DFT-PBEsol run on K6Si2O7 (space group P2_1/c, no. 14), +2.4% uniaxial strain parallel to [010] (remark: doubtful) finished: hole effective mass (harmonic mean over directions) = 7.804 m0
DFT-r2SCAN run on TiGeO4 (space group P-421m) finished: conduction-band effective mass = 1.49 m0
BLYP run on B8 magnesium telluride, biaxially strained by -1% in the (10-10) plane finished: hole effective mass (harmonic mean over directions) = 0.273 m0, strain energy = 1.046 meV/atom, average in-plane stress (σxx + σyy)/2 (tensile > 0) = -0.747 GPa
PBE+D3(BJ) run on CdSnS2 (space group R3m, no. 160), +1.5% uniaxial strain parallel to [1-100] finished: average transverse strain = -0.554 %
DFT-r2SCAN run on Ti2IrPdSi4 (space group Pm), +1.5% uniaxial strain along [010] finished: cell parameter a = 4.772 angstrom, b lattice parameter = 3.956 angstrom, lattice constant c = 6.259 angstrom, volumetric mass density = 7.234 g/cm^3, average nearest-neighbor distance = 2.469 angstrom, minimum first-shell distance around Ir = 2.412 angstrom
SevenNet-0 (machine-learned potential) run on B1 sodium bromide (remark: without LO-TO splitting) finished: top zone-centre optical mode = 119 1/cm [experiment: NaBr (Fm-3m): highest zone-centre phonon 135 cm⁻¹ (film, far-infrared transmission)]
DFT (LDA) run on In4SbN3 (space group P-43m, no. 215) finished: volumetric mass density = 6.877 g/cm^3, average nearest-neighbor distance = 2.269 angstrom, cell parameter a = 5.318 angstrom, mean distance d_avg of the 4 nearest atoms from the N site = 2.221 angstrom
HSE06@PBE run on ordered LiTa0.5Nb0.5O3 (space group C2, no. 5), biaxially strained by -2.25% in the (001) plane finished: computed band gap Eg = 5.49 eV
MACE-MPA-0+D3(BJ) (machine-learned potential) run on ordered TlTa0.5Nb0.5O3 (space group P4/mmm, no. 123) finished: volume per atom = 13.5 Å³ per atom
LAK run on CsSnClI2 (space group Pmmm, no. 47), -0.5% uniaxial strain parallel to [010] finished: conduction-band effective mass = 0.84 m0
MACE-MPA-0 (machine-learned potential) run on ZrGeN2 (space group P4/mmm) (remark: without LO-TO splitting) finished: top zone-centre optical mode = 338 1/cm
r2SCAN+rVV10 run on Ga2B4N5As (space group Cm, no. 8) (remark: doubtful) finished: near-Fermi-level density of states (DOS, window half-width ≈ 0.4 eV) = 0.099 states/eV per atom
RPBE run on Hf2TiNbN4 (space group Pmmm), +1% biaxial strain in the (100) plane finished: computed band gap Eg = 0.00 eV
DFT-r2SCAN run on GeSb2S4, two-dimensional structure finished: computed band gap Eg = 0.23 eV
DFT-PBE run on Co2CrFe3O8 (space group R-3m, no. 166), biaxially strained by +1.5% in the (0001) plane finished: near-Fermi-level density of states (DOS, window half-width ≈ 0.4 eV) = 0.752 states/eV per atom, degree of spin polarisation around EF = -9.46 %, maximum atom-resolved spin moment = 3.556 μB, strain energy = 3.501 meV/atom, average in-plane stress (σxx + σyy)/2 (tensile > 0) = 3.798 GPa
DFT (LDA) run on ordered NiGe0.5Si0.5 (space group Pmc2_1, no. 26) finished: near-Fermi-level density of states (DOS, window half-width ≈ 0.2 eV) = 0.283 states/eV per atom